PbSnSeTe (C2/m); PBE0-1/3; calculated Eg: 1.2 eV
tetragonal AuLa2LiO2S2 (#115); HSE06; calculated Eg: 2.4 eV
3R-NbS2 (R3m), +2.25% shear strain between [11-20] and [1-100]; optB88-vdW; near-Fermi-level density of states (DOS, window half-width ≈ 0.2 eV): 0.967 states/eV per atom; mean carrier speed at the Fermi energy: 2.140 10⁵ m/s; strain energy: 1.693 meV atom⁻¹; shear stress: 1.219 GPa
LaAu4Ag2 (I4/mmm); LDA; formation energy from the elements: -0.4 eV per atom
SC16 GaAs, biaxial ε∥ = +1.5%, (111) plane; bond-order (force field); volume per atom: 21 Å^3/atom; vs experiment: unstrained GaAs (F-43m): volume 22.59 Å³/atom (diffraction)
NiAs-type ScTe, ε_[11-20] = +3%, uniaxial; r2SCAN; volume per atom: 26 Å^3/atom
tetragonal AuLaO (#129); HSE06; CBM effective mass: 0.19 m_0
SnB2TiO6 (R-3); MACE-MPA-0 (machine-learned potential); bulk modulus: 114 GPa